First-principles data

Task: estimate the GGA-PBEsol result for PtSi₁₅O₃₂ (C2/m).
Answer: V/N 8.0 Å³ per atom

Q: What does r²SCAN give for CsThIr₄Si₄ (P4/mmm)?
A: The V/N is 20.8 Å³ per atom.

Task: estimate the r²SCAN+U result for TlAl₇Cr₈Sb₈O₄₈ (Cmm2).
Answer: V/N 10.2 Å³ per atom

Q: What does r²SCAN give for InHf3S6 (P-31m)?
A: The V/N is 26.6 Å³ per atom.

Q: What does r²SCAN give for Ni₂AlSi₃ (Pn3̄m)?
A: The V/N is 13.2 Å³ per atom.

Q: What does HSEsol give for Ba₄SbI₅ (C2/m)?
A: The V/N is 49.2 Å³ per atom.

Task: estimate the r²SCAN result for ThPd₃ (Pm3̄m).
Answer: V/N 18.5 Å³ per atom

Task: estimate the r²SCAN result for BaSr3O4 (Pm-3m).
Answer: V/N 18.3 Å³ per atom

Task: estimate the r²SCAN+rVV10 result for In2Se3 (Cm).
Answer: V/N 26.1 Å³ per atom
When In2Se3 (R-3m) is measured, the volume is 27.85 Å³/atom (diffraction).

Q: What does r²SCAN give for K₂TaMo₅Te₆ (Pm)?
A: The V/N is 27.8 Å³ per atom.

Q: What does r²SCANh give for Cu14MgHg6In13BS35 (P1)?
A: The V/N is 21.6 Å³ per atom.

Task: estimate the r²SCAN+rVV10 result for Rb₅Ti₂₄Cl₂₉ (C2/m).
Answer: V/N 21.8 Å³ per atom

Task: estimate the r²SCAN+rVV10 result for NaSrBiO₃ (P2₁/c).
Answer: V/N 16.2 Å³ per atom

Task: estimate the r²SCAN result for Cu3Zn4 (I-43m).
Answer: V/N 13.4 Å³ per atom

Task: estimate the r²SCAN result for Ni6GaTe2 (Cmmm).
Answer: V/N 14.4 Å³ per atom

Task: estimate the r²SCAN result for NaLiMg2Sb2O8 (I-4).
Answer: V/N 11.9 Å³ per atom